First-principles data

formula, symmetry, system, theory, remark, result, measured
cubic Cr3Si, Pm-3n, -1.2% biaxial strain in the (001) plane, HSE06, without LO-TO splitting, ω_max(Γ) 462 cm-1, -
Pd2Zn3, R-3m, -, HSE06, -, calculated band gap Eg 0.00 eV, -
trigonal CsCu3O2, P-3m1, -, r2SCAN, -, lattice parameter along the a axis 5.102 angstrom; cell length c 5.600 angstrom; D_calc 4.676 g/cm3; ⟨dNN⟩ 2.102 angstrom, "a = 5.25, c = 5.442 Å (diffraction)"
tetragonal Si5C, I-4m2, -, OFR2, -, volume per atom 16.4 A^3/atom, -
monoclinic Ca2CN2Cl2, C2/m, -, N12, -, vt (polycrystal) 3.096 km s⁻¹; θD^el 393.9 K, -
cubic Mg2Sc6CO, Fm-3m, -, MS0, -, ΔEf -0.85 eV atom⁻¹, -
trigonal Pb5SnS5Te, P3m1, -, HSE06, doubtful: it includes the strain energy of another functional's geometry, ΔEf -0.45 eV atom⁻¹, -
hexagonal ScAgSi, P-6m2, -, MACE-MPA-0 (machine-learned potential), without LO-TO splitting, ω_max(Γ) 303 cm-1, -
tetragonal RbBr2, I4/mmm, -, PBEsol, -, volume per atom 39.0 A^3/atom, -
Rb2SCl6, Fm-3m, -0.5% uniaxial strain along [111], PET-OMat-S (machine-learned potential), -, volume per atom 29.4 A^3/atom, -
rhombohedral V2GaC, R3m, -, PET-OMat-S (machine-learned potential), -, C44 132.8 GPa; ν (Hill average) 0.208; aggregate compressional wave velocity VP 7.096 km s⁻¹; vt (polycrystal) 4.310 km s⁻¹; θD^el 619.2 K, -
monoclinic Ga2AlPAs2, Cm, -, HSEsol, -, calculated band gap Eg 2.01 eV, -
K5AuI4, C2/m, -, PBEsol, -, static dielectric constant ε0 5.8, -
AuAlTe2, I-42d, -, optB88-vdW, without LO-TO splitting, ω_max(Γ) 293 cm-1, -
SrPbCu2O2Se2, P3m1, -, LDA, -, volume per atom 18.9 A^3/atom, -
orthorhombic VPd, Pmma, -, HSE12, -, "near-Fermi-level density of states (DOS, window half-width ≈ 0.2 eV) 0.854 states/eV per atom; mean carrier speed at the Fermi energy 4.107 10⁵ m/s", -